Computed values

[SevenNet-l3i5 (machine-learned potential)] Mg3HgZnS5 (R3m): volume = 23.3 Å³ per atom
[PBEsol] FeMnNb (#74), uniaxially strained by -1% along [100]: volume = 12.4 Å³ per atom
[LDA] Au6ScZn (#123): volume = 16.5 Å³ per atom
[r2SCAN] Zr8Rh2FeNi (P4212), -1.5% biaxial strain in the (001) plane: volume = 18.9 Å³ per atom
[SevenNet-l3i5 (machine-learned potential)] AuFeSb4 (#10): volume = 23.5 Å³ per atom
[HSE06+D3] alpha-Cl6W, 6 GPa: volume = 20.9 Å³ per atom; vs expt.: Cl6W (R-3) at ambient pressure: volume 25.50 Å³/atom (diffraction)
[rVV10] C4H8N2O2Se (#2), uniaxially strained by -3% along [010]: volume = 9.5 Å³ per atom
[mBEEF] PdAgB2F8 (P-3m1): volume = 15.1 Å³ per atom
[PBEsol] FeO4Sb (#109): volume = 11.0 Å³ per atom
[r2SCAN] In2SSn (#31): volume = 31.1 Å³ per atom
[PET-OMat-S (machine-learned potential)] CoMo7 (#229): volume = 15.2 Å³ per atom
[rVV10] C10H6Cl2AgI4N2 (#2): volume = 17.7 Å³ per atom
[PBEsol] InGaAl2N3P (Imm2): volume = 13.9 Å³ per atom
[r2SCAN] niningerite (MgS): volume = 17.6 Å³ per atom; vs expt.: volume 17.61 Å³/atom (diffraction)
[PBEsol] FePd5 (#65): volume = 14.2 Å³ per atom
[HSE06] CoGe2Ir2PtSi6 (#6): volume = 15.1 Å³ per atom
[PET-OMAD-S (machine-learned potential)] Ir3La4Si (#25), 3 GPa: volume = 23.3 Å³ per atom
[r2SCAN] Ag8Tl (#139): volume = 18.1 Å³ per atom
[HSE06] BiCs2I6In (#225): volume = 50.6 Å³ per atom
[PBEsol] Al2AsGaInN3 (#6): volume = 14.3 Å³ per atom
[SevenNet-l3i5 (machine-learned potential)] ClLa2O4Sm (#123): volume = 19.4 Å³ per atom
[N12] stannite-type Cu2GeTe4Zn, -0.5% biaxial strain parallel to (110): volume = 26.7 Å³ per atom
[r2SCAN] TiZrN2 (C2/m), +1.6% uniaxial strain along [010]: volume = 10.9 Å³ per atom
[HSE06+D3] Kr (#225): volume = 54.8 Å³ per atom